DFT results

- Ag2ZrTeO6 in #225: r2SCAN mean atoms-in-molecules (AIM) basin volume for Ag 17.6 Å3, mean atoms-in-molecules (AIM) basin volume for Zr 9.7 Å3, mean atoms-in-molecules (AIM) basin volume for Te 7.9 Å3, mean atoms-in-molecules (AIM) basin volume for O 12.2 Å3
- Ca2Ir2In3 in #12: r2SCAN free-carrier plasma energy without interband screening 3.68 eV, minimum unscreened plasma energy over polarizations 2.64 eV, energy of the lowest plasmon mode 12.42 eV, plasmonic FOM (−Re ε/Im ε) at 633 nm 0.21, solar absorptance αs (opaque) 44 %, visible light transmittance of a 10 nm film 36 %
- aragonite CaCO3 in #62: r2SCAN E above hull 0.0 meV/atom, cohesive energy Ec 6.08 eV per atom, D_calc 2.97 g cm⁻³ [experimental value: density = 2.947 g/cm³ (aragonite, measured specific gravity); CaCO3 (R-3c): cohesive energy = 5.908 eV per atom (standard enthalpy of atomization)]
- C16H11N3PtS4 in #2: r²SCAN+rVV10 cell volume per atom 11.4 A^3/atom
- TlPbF3 in #161: r2SCAN effective hole mass parallel to the ab plane 2.1 m_0, hole effective mass along [001] 2.9 m_0
- Sr2PdPtIn4 in #38: r2SCAN bulk modulus K 56 GPa
- SrCaMnTiO6 in P21: r²SCAN+U band-gap shift per unit pressure 33.6 meV/GPa, computed change in band gap per unit volumetric strain -6.40 eV, computed volume deformation potential of the minimum direct band gap -6.40 eV, volume dependence of the magnetic moment, ∂ln m/∂ln V 0.46, bulk modulus under hydrostatic loading 191 GPa
- CaSiSe3 in P21/c: r²SCAN + SOC hole-band spin splitting 0.00 meV, k-linear spin-splitting coefficient of the valence band 0.00 eV Å, conduction band spin-splitting energy 0.00 meV, k-linear conduction-band spin-splitting coefficient 0.00 eV Å
- Sr2CoO4 in Cmce: r²SCAN+U elastic constant C11 221 GPa, elastic constant C12 76.6 GPa, elastic constant C13 76.6 GPa, elastic constant C22 201 GPa, elastic constant C23 63.7 GPa, elastic constant C33 201 GPa
- C8H8Ag2N4O5S in #2: r²SCAN+rVV10 elastic constant C11 37.4 GPa, elastic constant C12 25.5 GPa, elastic constant C13 40.4 GPa, elastic constant C22 52.0 GPa, elastic constant C23 38.1 GPa, elastic constant C33 128 GPa
- Na7O2I3 in #139: r2SCAN elastic constant C11 53.5 GPa, elastic constant C12 15.8 GPa, elastic constant C13 14.1 GPa, elastic constant C33 45.6 GPa, elastic constant C44 14.1 GPa, elastic constant C66 21.3 GPa
- LaNbN2 in Pnma: r2SCAN unscreened plasma frequency 3.04 eV, Fermi-surface rms average of vF 4.13 ×10⁵ m/s, ρ·λ 23.0 ×10⁻¹⁶ Ω m², ħω_p,min 2.40 eV, largest principal value of ωp 3.57 eV, resistivity–mean free path product along the best axis 17.9 ×10⁻¹⁶ Ω m²
- SrMg11Cu in #12: r2SCAN interband part of Im ε(ω) at a photon energy of 0.5 eV 151, interband part of Im ε(ω) at a photon energy of 0.75 eV 69, interband part of Im ε(ω) at a photon energy of 1 eV 44, interband part of Im ε(ω) at a photon energy of 1.25 eV 38, interband part of Im ε(ω) at a photon energy of 1.5 eV 28, interband part of Im ε(ω) at a photon energy of 2 eV 14
- BaMgF4 in #63: HSE06 computed energy gap 9.41 eV [experimental value: BaMgF4 (Cmc21): optical gap = 9.5 eV (absorption onset from transmission and excitation spectra)]
- Ta5Ru6Ga in #71: r2SCAN Ta 5d electron count per atom (filled states) 3.8, centroid of the occupied Ta 5d PDOS (EF = 0) -3.59 eV, Ru 4d electron count per atom (filled states) 7.3, centroid of the occupied Ru 4d PDOS (EF = 0) -3.48 eV, Ga 4s electron count per atom (filled states) 1.1, centroid of the occupied Ga 4s PDOS (EF = 0) -8.15 eV
- La2IrSn in #63: r2SCAN Sn 5s electron count per atom (filled states) 1.4, centroid of the occupied Sn 5s PDOS (EF = 0) -7.29 eV, Sn 5p electron count per atom (filled states) 2.7, centroid of the occupied Sn 5p PDOS (EF = 0) -2.06 eV
- Ba2PrNbO6 in #14: r2SCAN closest Nb–O contact distance 2.00 Å, closest Pr–O contact distance 2.37 Å, closest Ba–O contact distance 2.70 Å
- CsRbPtS2 in #44: r²SCAN+rVV10 computed minimum vertical band gap in the presence of SOC 2.01 eV
- La3Al2Sn2 in #71: r2SCAN EFG Vzz (Al) 1.15 ×10²¹ V/m², electric field gradient asymmetry η at the aluminum nucleus 0.27, Al NQCC (absolute value) 4.09 MHz, highest zero-field quadrupole resonance frequency of the Al nuclei 1.21 MHz, EFG Vzz (Sn) -6.90 ×10²¹ V/m², electric field gradient asymmetry η at the tin nucleus 0.02
- EuHg in #221: r2SCAN CIE 1976 lightness 78, CIELAB a* (+ red, − green) 2, b* (CIELAB color) -3, CIE 1976 a,b chroma 4
- WNi3 in I4/mmm: r2SCAN elastic constant C11 360 GPa, elastic constant C12 253 GPa, elastic constant C13 215 GPa, elastic constant C33 380 GPa, elastic constant C44 155 GPa, elastic constant C66 135 GPa
- DyRu2SiC in #63: r2SCAN interband part of Im ε(ω) at a photon energy of 3 eV 16, interband part of Im ε(ω) at a photon energy of 5 eV 8.6
- YAu2 in I4/mmm: r2SCAN bulk resistivity times mean free path along the axis where the product is largest 17.1 ×10⁻¹⁶ Ω m²
- RbInPo2 in #140: r²SCAN shifted to the HSE06 gap + SOC ordinary refractive index at 589 nm 2.96, real part of the refractive index for E ∥ c at 589 nm 3.76